Computed values

Q: What does PBE+D3 give for indium metal (In) [I4/mmm]?
A: The atomic volume is 26.6 Å^3/atom.
In the lab, it shows a volume of 25.49 Å³/atom (diffraction).

Q: What does r2SCAN+rVV10 give for boron nitride (BN) [P6̄m2] (1.5 GPa)?
A: The atomic volume is 8.5 Å^3/atom.
Experiment gives BN (F-43m) at ambient pressure a volume of 5.91 Å³/atom (diffraction).

Q: What does PET-OMat-S (machine-learned potential) give for monocalcium silicate (CaSiO₃) [R3̄c]?
A: The atomic volume is 14.2 Å^3/atom.
As measured, CaSiO3 (P-1) has a volume of 13.36 Å³/atom (diffraction).

Q: What does GGA-PBE give for rock-salt scandium monoarsenide (biaxial ε∥ = +2%, (001) plane)?
A: The atomic volume is 21.3 Å^3/atom.
In the lab, unstrained ScAs (Fm-3m) shows a volume of 20.39 Å³/atom (diffraction).

Task: estimate the PET-OMat-S (machine-learned potential) result for N4 Nb2 Ta1 Zr1 [P4mm].
Answer: atomic volume 11.2 Å^3/atom

Task: estimate the EAM (force field) result for alpha-Ti [P63/mmc].
Answer: atomic volume 17.9 Å^3/atom
Experiment gives it a volume of 17.66 Å³/atom (diffraction).

Q: What does GGA-PBE give for AlB2-type NbB2 [P6/mmm] (at 6 GPa)?
A: The atomic volume is 9.1 Å^3/atom.

Q: What does PET-OMAD-S+D3(BJ) (machine-learned potential) give for β-cristobalite silicon(IV) oxide [I4̄2d] (-2% uniaxial strain parallel to [001])?
A: The atomic volume is 14.4 Å^3/atom.
Experimentally, unstrained SiO2 (P3121) has a volume of 12.58 Å³/atom (diffraction).